DFT results

According to MACE-MPA-0 (machine-learned potential), Pt2Rh2CuAl3 in Pmmm (3 + 3 superlattice) has an average volume per atom of 13.9 Å³/atom. At the PBEsol level, CeGdNiZn3 in Pmm2, No. 25 (1 + 1 superlattice) shows an average volume per atom of 18.8 Å³/atom. At the HSE06 level, SeZn in P4_2/mnm, No. 136 shows an average volume per atom of 24.4 Å³/atom. Experimentally, SeZn (F-43m) has a volume of 22.76 Å³/atom (diffraction). At the r²SCAN level, ordered Si0.5Ge0.5O2 in I-4, No. 82 (1 + 1 superlattice) shows an average volume per atom of 15.3 Å³/atom.